DFT results

AuCu3-type PuAl3 was studied in DFT (PBEsol) (remark: not the ground state; doubtful), where its net spin moment equals 1.3 μB per atom.

Within rVV10, C14H14PtO16 (P-1) (remark: without LO-TO splitting) is found to have a highest phonon wavenumber at q = 0 (without LO–TO splitting) of 3478 1/cm.

SnPb2TeO4Br2 (Amm2, no. 38) ((100) in-plane biaxial strain of +2.4%) was studied in r²SCANh, where its theoretical minimum vertical band gap equals 2.518 eV.

Within PBEsol+DMFT, MoW6Al (R-3m, no. 166) is found to have a theoretical electronic band gap of 0.0 eV.

Within HSE06 hybrid DFT, W2Mo4AlGa (P1) is found to have a D(E) averaged from about 0.4 eV below to about 0.4 eV above E_F of 0.359 states/eV per atom.

D022 VPt3 was studied in HSE06 hybrid DFT, where its theoretical electronic band gap equals 0.0 eV.

MgRh2S4 (Fd-3m, no. 227) (keeping the MnRh2S4 lattice) was studied in vdW-DF2, where its VRH Poisson's ratio equals 0.348, its longitudinal acoustic velocity (polycrystalline average) equals 5.712 km/s, its polycrystalline shear wave velocity equals 2.755 km/s and its θ_D from elastic constants equals 343.4 K.

Within rVV10, PbH2S2 (P-3m1, no. 164) is found to have an average volume per atom of 21 Å3/atom.

Ag3VS3Te (R3m, no. 160) was studied in SevenNet-l3i5 (machine-learned potential), where its formation energy from the elements equals -0.4 eV per atom.

β-cristobalite SiO2 (I-42d) (+1.2% biaxial strain in the (100) plane) was studied in BKS (force field), where its average volume per atom equals 17 Å3/atom. Experimentally, unstrained SiO2 (P3121) has a volume of 12.62 Å³/atom (diffraction).

Within DFT-LDA, UFe4Al8 (I4/mmm, no. 139) is found to have an average volume per atom of 14 Å3/atom.

LaSbS (P4/nmm, no. 129) was studied in DFT-LDA (remark: doubtful), where its D(E) averaged from about 0.4 eV below to about 0.4 eV above E_F equals 0.135 states/eV per atom.

Within r2SCAN meta-GGA, K4AuH3 (Fmmm, no. 69) (remark: doubtful) is found to have an electron effective mass m* of 0.46 mₑ.

Within HSE06 hybrid DFT, PbSrSTe (R3m) is found to have a theoretical electronic band gap of 2.3 eV.

Within PET-OMat-S (machine-learned potential), VPd4Au3 (Fmmm, no. 69) ((001) in-plane biaxial strain of -1%) is found to have a strain-induced change in total energy of 1.497 meV/atom and an avg. in-plane stress (+ = tension) of -1.532 GPa.

Within SevenNet-l3i5 (machine-learned potential), BaSeCl (C2/m) (remark: without LO-TO splitting) is found to have a highest phonon wavenumber at q = 0 (without LO–TO splitting) of 270 1/cm.